Computed values

1. triclinic Na<sub>2</sub>MnSO<sub>4</sub>F<sub>2</sub> (P-1, No. 2), element: Na: r²SCAN average binding energy of the Na atoms 4.03 eV atom⁻¹, average potential vs. Na metal for complete Na removal 4.03 V, (V<sub>filled</sub> − V<sub>empty</sub>)/V<sub>empty</sub> for Na insertion 22.9 %, decomposition energy after full sodium extraction (negative if stable) 35 meV atom⁻¹, specific energy as a positive electrode material in sodium cells 918 Wh/kg
2. trigonal AgHoSe<sub>2</sub> (P3m1, No. 156): r²SCAN (remark: 4f moments left out) magnetic moment per atom 0.0 Bohr magnetons per atom
3. UPd2Ge2 (I4/mmm): GGA-PBE formation energy from the elements -0.5 eV atom⁻¹
4. rutile FeF2 (P42/mnm): PBE+U largest atomic magnetic moment 3.43 Bohr magnetons, magnetisation μ<sub>0M</sub> 0.00 T, energy of the lowest non-ferromagnetic order relative to the ferromagnetic state -21 meV per magnetic atom [experiment: ordered moment = 4 μB (for Fe, 23 K); FeF2 (amorphous): saturation moment per atom = 1.3 μB (film, approximate; saturated at high field, below 21 K, magnetization)]
5. orthorhombic Sn<sub>4</sub>Pd (Ccce, No. 68): GGA-PBE elastic shear modulus 21 GPa, Young modulus 56 GPa
6. orthorhombic MgBaSiS<sub>4</sub> (Ama2, No. 40): r2SCAN+rVV10 formation energy from the elements -1.6 eV atom⁻¹
7. orthorhombic CuMgAs (Pmmm, No. 47): r²SCAN formation energy from the elements -0.4 eV atom⁻¹
8. hexagonal Ti<sub>7</sub>O<sub>6</sub>N<sub>3</sub> (P-6, No. 174), ISPIN = 1: GGA-PBE elastic shear modulus 125 GPa, Young modulus 315 GPa
9. EuCd<sub>2</sub>As<sub>2</sub> (P-3m1): r²SCAN elastic shear modulus 31.9 GPa, Young modulus 80 GPa
10. hexagonal NbCsCl<sub>6</sub> (P6<sub>3</sub>mc, No. 186): r2SCAN+rVV10 magnetic moment per atom 0.0 Bohr magnetons per atom
11. orthorhombic Pd<sub>2</sub>Lu<sub>7</sub>Te<sub>2</sub> (Imm2, No. 44): r²SCAN elastic shear modulus 34 GPa, Young modulus 87 GPa
12. monoclinic LaTaO4 (P21/c): r²SCAN cell volume per atom 14 Å3/atom [experiment: volume = 13.63 Å³/atom (diffraction)]
13. rhombohedral KB<sub>4</sub>F<sub>13</sub> (R3, No. 146): HSE calculated lowest direct bandgap 9.53 eV
14. tetragonal PtV<sub>2</sub> (P4/nmm, No. 129): GGA-PBE magnetic moment per atom 0.0 Bohr magnetons per atom
15. La4GdS4Cl (C2/m): HSE calculated band-gap energy 0.0 eV
16. LuYCl6 (R-3): r2SCAN+rVV10 formation energy from the elements -2.6 eV atom⁻¹